Simulation summary

Ga2Pt4Ca3(010) surface (space group C2/m), d_slab = 4.2 Å; HSE06 hybrid DFT; computed band gap Eg 0.0 eV
Zn4Zr5Mg(101) surface (space group P4/mmm), d_slab = 13.0 Å; GAM; computed band gap Eg 0.0 eV
Y2La2Ge2O(100) surface (space group I4/mmm), d_slab = 4.5 Å; HISS; computed band gap Eg 0.0 eV
AgCuGeS3 (space group P1); r2SCAN meta-GGA; computed band gap Eg 0.5 eV
Zn3CdS3Se(010) surface (space group Cm), d_slab = 5.9 Å; HSE06 hybrid DFT; computed band gap Eg 3.4 eV
Au2CaSi2, slab model of the (100) surface, thickness ~11 Å, Cu replacing the outermost Au atoms; r2SCAN meta-GGA; computed band gap Eg 0.0 eV
IrTaSr(100) surface (space group P4/nmm), d_slab = 11.3 Å; MVS; computed band gap Eg 0.0 eV
Sn2In2Ag5(001) surface (space group P-1), d_slab = 11.2 Å; HISS; computed band gap Eg 0.0 eV
GaZn2Y, slab model of the (10-10) surface, slab thickness of about 7 Å, indexed in the ordered cell, Y atoms nearest the surface replaced with La; HSE06 hybrid DFT; computed band gap Eg 0.0 eV
TaNbC (space group Pmc21); HSE06 hybrid DFT; computed band gap Eg 0.0 eV
PdCuSn (space group I4/mmm), (001) surface, 6.8 Å film; PBEsol+DMFT; computed band gap Eg 0.0 eV
BiIn5(10-10) surface (space group R32), d_slab = 6.6 Å; HSE12s; computed band gap Eg 0.0 eV
InSb3S6 (space group P21/m); DFT-LDA; computed band gap Eg 0.4 eV
Li2ZrO3 (lithium zirconate) (space group Cmmm), (010) facet, d_slab = 4.7 Å; HSE06 hybrid DFT; computed band gap Eg 5.3 eV [experiment: bulk Li2ZrO3 (C2/c): smallest direct gap 5.5 eV (powder, UV-vis diffuse reflectance)]
WCr5 (space group C2/m), (100) surface, 8.6 Å film; HSE12s; computed band gap Eg 0.0 eV
Pd2Pt4V(110) surface (space group C2/m), d_slab = 3.5 Å; HSE06 hybrid DFT; computed band gap Eg 0.0 eV
BiRuAs (space group P21/c); HSE06 hybrid DFT; computed band gap Eg 0.0 eV
Heusler InCu2Sm; HSEsol (remark: not the ground state; doubtful); computed band gap Eg 0.0 eV
Mo3W2V3(010) surface (space group Immm), d_slab = 10.9 Å; GGA-PBEsol; computed band gap Eg 0.0 eV
Nb2YO6(010) surface (space group C2/m), d_slab = 3.8 Å; HISS; computed band gap Eg 0.0 eV
NiWO4 (space group P21/c), (001) surface, 10.0 Å film; HSE06 hybrid DFT; computed band gap Eg 3.3 eV [experiment: bulk NiWO4 (wolframite, P2/c): band gap 2.97 eV]
SnCo2Ge(001) surface (space group P21/c), d_slab = 5.4 Å; HSE06 hybrid DFT; computed band gap Eg 0.0 eV
GaMgAs (space group C2); rMGGAC; computed band gap Eg 0.6 eV
Ga4P3Sb(100) surface (space group I-42m), d_slab = 14.0 Å; HSE06 hybrid DFT; computed band gap Eg 0.4 eV
Si3Ge2Sn(100) surface (space group I-4m2), 8.0-Å-thick slab passivated with hydrogen; HISS; computed band gap Eg 1.7 eV
B4P2AsSb (space group R3m); HISS; computed band gap Eg 1.2 eV
VCr (space group Fd-3m), (111) surface, 13.3 Å film; r2SCAN+rVV10; computed band gap Eg 0.0 eV
BiSbSeTe2 (space group R-3m), nanosheet, 3-layer stack; HSE06+D3(BJ); computed band gap Eg 0.7 eV
TaCr2MnO8(100) surface (space group Cmmm), d_slab = 9.5 Å; r2SCAN+rVV10 (remark: not the ground state); computed band gap Eg 0.0 eV
HgB2C8N8 (space group P-3m1); HSE06+D3; computed band gap Eg 6.5 eV
GaInNb6 (space group Pm-3); MS-B86bl; computed band gap Eg 0.0 eV
InPd2Y2(100) surface (space group P4/mbm), d_slab = 3.8 Å; HSE06 hybrid DFT; computed band gap Eg 0.0 eV